We ran r2SCAN-L on Nb4O5 (niobium oxide) in I4/m and found that its calculated band-gap energy is 0.00 eV.

When SrCu2O3 (strontium copper oxide) in Cmmm is calculated with PBEsol+DMFT, the calculated band-gap energy is 1.16 eV.

When Ba6MoW3O18 (barium molybdenum tungsten oxide) in R3 is calculated with MS0, the calculated band-gap energy is 3.41 eV.

When Nb2WRe5 in Imm2 is calculated with r2SCAN, the calculated band-gap energy is 0.00 eV.

We ran r2SCAN on simple cubic barium bismuthate (pressure: 3 GPa) and found that its calculated band-gap energy is 0.00 eV.

We ran LDA on ZnCN2 in P63/mmc and found that its calculated band-gap energy is 1.75 eV. As measured, ZnCN2 (I-42d) has a band gap of 4.32 eV (indirect gap).

We ran HSE06 on intermetallic Ru2AgCu3 in Amm2 (+3% [001] uniaxial strain, lateral dimensions fixed) and found that its calculated band-gap energy is 0.00 eV.

When BaCa3S4 (barium calcium sulfide) in Cmmm (P2/m ordering) is calculated with HSE06, the calculated band-gap energy is 3.21 eV.

When TaWCo3Cu in R3m is calculated with HSEsol, the calculated band-gap energy is 0.00 eV.

We ran PBEsol+SOC on Ca2Zn7Al in P-4m2 and found that its calculated band-gap energy is 0.00 eV.

We ran r2SCAN+D3(BJ) on BiK2SbO4 in C2 and found that its calculated band-gap energy is 2.09 eV.

We ran HSE06 on AlAu3SbAs in P21/m and found that its calculated band-gap energy is 0.00 eV.